simple cubic elemental tin was studied in DFT (r2SCAN), where its density equals 6.883 g/cm³, its mean distance to the nearest neighbour equals 3.059 Å, its lattice constant a equals 3.059 Å and its mean distance from the Sn site to its 6 nearest neighbours equals 3.059 Å. Experiment gives Sn (β, white, I41/amd) a density of 7298 kg/m³ (298 K).

ZrTaGe2O8 (space group No. 25) was studied in PBE+D3(BJ), where its density equals 6.994 g/cm³, its mean distance to the nearest neighbour equals 1.957 Å, its lattice constant a equals 3.456 Å, its lattice constant b equals 3.518 Å, its lattice constant c equals 10.65 Å and its mean distance from the Ta site to its 4 nearest neighbours equals 1.950 Å.

W2V2Se7Te (space group No. 156) was studied in PBE+D3(BJ), where its density equals 7.930 g/cm³, its mean distance to the nearest neighbour equals 2.526 Å, its lattice constant a equals 3.315 Å, its lattice constant c equals 25.30 Å and its mean distance from the V site to its 6 nearest neighbours equals 2.486 Å.

Within DFT-PBE, Zn2MgS3 (space group No. 156) is found to have a density of 3.285 g/cm³, a mean distance to the nearest neighbour of 2.375 Å, a lattice constant a of 3.909 Å, a lattice constant c of 19.19 Å and a mean distance from the S site to its 4 nearest neighbours of 2.396 Å.

Within DFT (r2SCAN), IrTaO4 (space group No. 47) is found to have a density of 10.64 g/cm³, a mean distance to the nearest neighbour of 2.001 Å, a lattice constant a of 3.129 Å, a lattice constant b of 6.581 Å, a lattice constant c of 6.625 Å and a mean distance from the Ir site to its 6 nearest neighbours of 2.035 Å.

Within DFT-PBEsol, NiMo6S8 (space group No. 148) is found to have a density of 5.806 g/cm³, a mean distance to the nearest neighbour of 2.344 Å, a lattice constant a of 9.250 Å, a lattice constant c of 10.31 Å and a mean distance from the S site to its 4 nearest neighbours of 2.407 Å.

Within DFT (r2SCAN), BaMg2Pb (space group P4/mmm) is found to have a density of 5.048 g/cm³, a mean distance to the nearest neighbour of 3.339 Å, a lattice constant a of 3.959 Å, a lattice constant c of 8.251 Å and a mean distance from the Ba site to its 14 nearest neighbours of 3.879 Å.

VTaCN (space group No. 8) was studied in DFT-PBE, where its density equals 10.49 g/cm³, its mean distance to the nearest neighbour equals 2.129 Å, its lattice constant a equals 7.454 Å, its lattice constant b equals 2.920 Å, its lattice constant c equals 5.037 Å and its β of the conventional cell equals 131.9 °.

ordered Cs0.5Li0.5S (space group No. 156) was studied in DFT-PBE, where its density equals 2.723 g/cm³, its mean distance to the nearest neighbour equals 2.677 Å, its lattice constant a equals 4.871 Å, its lattice constant c equals 24.21 Å and its mean distance from the Cs site to its 6 nearest neighbours equals 3.425 Å.

CuAl2-type chromium diantimonide ((100)-layered antiferromagnetic order) was studied in DFT-PBEsol, where its density equals 8.589 g/cm³ and its mean distance to the nearest neighbour equals 2.777 Å. As measured, CrSb2 (loellingite, Pnnm) has a density of 7.24 g/cm³.

Within r2SCAN+D3(BJ), Sn2Se3Te (space group P3m1) is found to have a density of 6.191 g/cm³, a mean distance to the nearest neighbour of 2.828 Å, a lattice constant a of 3.886 Å, a lattice constant c of 12.35 Å and a mean distance from the Sn site to its 6 nearest neighbours of 2.923 Å.

antiperovskite GaCr3N (space group No. 221) (+1% biaxial strain parallel to (001)) was studied in DFT-PBEsol, where its density equals 7.278 g/cm³, its mean distance to the nearest neighbour equals 2.050 Å, its shortest distance from N to its first shell of neighbours equals 1.879 Å, its longest distance from N to its first shell of neighbours equals 1.908 Å and its strain normal to the (001) plane equals -0.526 %.

MgZr (space group No. 221) was studied in DFT-PBEsol, where its density equals 4.522 g/cm³, its mean distance to the nearest neighbour equals 3.020 Å, its lattice constant a equals 3.488 Å and its mean distance from the Zr site to its 14 nearest neighbours equals 3.221 Å.

Within DFT-PBEsol, SnZr2Hf2Se10 (space group No. 166) is found to have a density of 6.985 g/cm³, a mean distance to the nearest neighbour of 2.695 Å, a lattice constant a of 4.870 Å, a lattice constant c of 50.27 Å and a mean distance from the Se site to its 4 nearest neighbours of 2.838 Å.

Within DFT-PBE, PbZrTe3 (space group P63/mmc) is found to have a density of 6.950 g/cm³, a mean distance to the nearest neighbour of 3.067 Å, a lattice constant a of 7.695 Å, a lattice constant c of 6.348 Å and a mean distance from the Pb site to its 12 nearest neighbours of 3.809 Å.

ordered Hf0.25Zr0.75S2 (space group No. 38) was studied in DFT-PBEsol, where its density equals 4.920 g/cm³, its mean distance to the nearest neighbour equals 2.529 Å, its lattice constant a equals 4.360 Å, its lattice constant b equals 8.712 Å, its lattice constant c equals 12.60 Å and its mean distance from the S site to its first shell of neighbours equals 2.800 Å.

Within DFT-PBEsol, cubic TaSrO3 is found to have a density of 8.069 g/cm³, a mean distance to the nearest neighbour of 2.179 Å, a lattice constant a of 4.024 Å and a mean distance from the Ta site to its 6 nearest neighbours of 2.012 Å. In experiments on TaSrO3 (Pm-3m), a = 4.05 Å (film, 74 nm, FFT of cross-sectional TEM image).

TaRuBa2O6 (space group No. 123) was studied in DFT-PBEsol, where its density equals 8.194 g/cm³, its mean distance to the nearest neighbour equals 2.152 Å, its lattice constant a equals 4.055 Å, its lattice constant c equals 8.044 Å and its mean distance from the Ba site to its 12 nearest neighbours equals 2.863 Å.

Ag2InGaO4 (space group P-6m2) was studied in DFT-PBE, where its density equals 6.939 g/cm³, its mean distance to the nearest neighbour equals 2.102 Å, its lattice constant a equals 3.182 Å, its lattice constant c equals 25.34 Å and its mean distance from the Ag site to its 2 nearest neighbours equals 2.108 Å.

Within DFT (LDA), SiWO4 (space group No. 65) is found to have a density of 8.281 g/cm³, a mean distance to the nearest neighbour of 1.800 Å, a lattice constant a of 6.321 Å, a lattice constant b of 6.558 Å, a lattice constant c of 2.669 Å and a mean distance from the W site to its 6 nearest neighbours of 2.013 Å.

H4AsF (space group No. 186) was studied in DFT-PBE, where its density equals 0.982 g/cm³, its mean distance to the nearest neighbour equals 1.348 Å and its mean distance from the As site to its 4 nearest neighbours equals 1.689 Å.

Within DFT-PBEsol, GdRh5 (space group P6/mmm) is found to have a density of 11.32 g/cm³, a mean distance to the nearest neighbour of 2.656 Å, a lattice constant a of 5.165 Å, a lattice constant c of 4.266 Å and a mean distance from the Rh site to its first shell of neighbours of 2.596 Å. Experiment gives GdRh5 (P6/mmm) a = 5.168, c = 4.306 Å (CaZn5 type, low-temperature form, X-ray diffraction).

Within DFT-PBEsol, Al2BiLaO6 (space group No. 164) is found to have a density of 6.310 g/cm³, a mean distance to the nearest neighbour of 1.962 Å, a lattice constant a of 3.615 Å, a lattice constant c of 11.57 Å and a mean distance from the Bi site to its 6 nearest neighbours of 2.363 Å.

Pb3Si5 (space group C222) was studied in DFT (r2SCAN), where its density equals 7.152 g/cm³, its mean distance to the nearest neighbour equals 2.630 Å, its lattice constant a equals 3.148 Å, its lattice constant b equals 6.678 Å, its lattice constant c equals 16.83 Å and its mean distance from the Si site to its 6 nearest neighbours equals 2.734 Å.